Simulation summary

When Cs3AuGe4 (Pmmn) (uniaxially strained by -1.5% along [010]) is calculated with PBEsol, the volume is 35 Å³/atom. Experiment gives unstrained Cs3AuGe4 (Pmmn) a volume of 35.69 Å³/atom (diffraction).

We ran r2SCAN+rVV10 on C8H7ClO2Ru (P-1) (under 4 GPa pressure) and found that its volume is 9 Å³/atom.

We ran r²SCAN on MgLa2FeO6 (C2/m) (under 6 GPa pressure) and found that its volume is 11 Å³/atom.

We ran r2SCAN+D3(BJ)-ATM on C10H8BCl2N2 (P-1) (under 2 GPa pressure) and found that its volume is 10 Å³/atom. In the lab, C10H8BCl2N2 (P-1) at ambient pressure shows a volume of 11.18 Å³/atom (100 K, diffraction).

We ran EAM (force field) on Ni3Cu (I4/mmm) and found that its volume is 11 Å³/atom.

When CuCd2GaS4 (I-42m) (uniaxially strained by -1% along [001]) is calculated with HSE06, the volume is 22 Å³/atom.

When W2MoSe6 (P-6m2) (under 1.5 GPa pressure) is calculated with r2SCAN+rVV10, the volume is 21 Å³/atom.

When ScHfMn4 (P4/mmm) is calculated with PBEsol, the volume is 14 Å³/atom.

We ran PBEsol on Sr2AlGaSn2H2 (P3m1) and found that its volume is 21 Å³/atom.

We ran r2SCAN+D3(BJ) on hcp Ar (P63/mmc) (at 4 GPa) and found that its volume is 26 Å³/atom.

When SnY4S7 (P-3m1) (under 1 GPa pressure) is calculated with optPBE-vdW, the volume is 25 Å³/atom.

When ordered Ge0.25Si0.75 (P-4m2) is calculated with GFN1-xTB (tight binding), the volume is 23 Å³/atom.

When In6GaAs7 (R3) is calculated with r2SCAN+rVV10, the volume is 27 Å³/atom.

We ran r²SCAN on Hf4CrAlN2 (P-6m2) (remark: doubtful) and found that its volume is 15 Å³/atom.

We ran GFN1-xTB (tight binding) on bcc Sn (Im-3m) and found that its volume is 20 Å³/atom. Experiment gives Sn (I41/amd) a volume of 27.06 Å³/atom (298 K, diffraction).

When BaCa2Zn2CdSn (R3m) is calculated with SG4, the volume is 28 Å³/atom.

When SnSeTe (Immm) (under 4.5 GPa pressure) is calculated with r2SCAN+D3(BJ), the volume is 30 Å³/atom.

When W3VS6Se2 (P3m1) is calculated with rVV10, the volume is 19 Å³/atom.

We ran r2SCAN+rVV10 on Ge3SbO4F3 (R3) and found that its volume is 16 Å³/atom.

We ran WC on davemaoite (calcium metasilicate) (Pm-3m) (uniaxially strained by -3% along [001]) and found that its volume is 9 Å³/atom. In the lab, unstrained CaSiO3 (P-1) shows a volume of 13.23 Å³/atom (diffraction).

When Ir7Pd2 (P-31m) is calculated with HSE06, the volume is 14 Å³/atom.

When MoIrNi (P2_1/m) (biaxially strained by -1% in the (001) plane) is calculated with PBEsol, the volume is 13 Å³/atom.

We ran PBEsol on AgMnTiTe4 (Imma) and found that its volume is 26 Å³/atom.

We ran PBEsol+D3(BJ) on lanthanum lutetium oxide (Pm-3m) and found that its volume is 15 Å³/atom.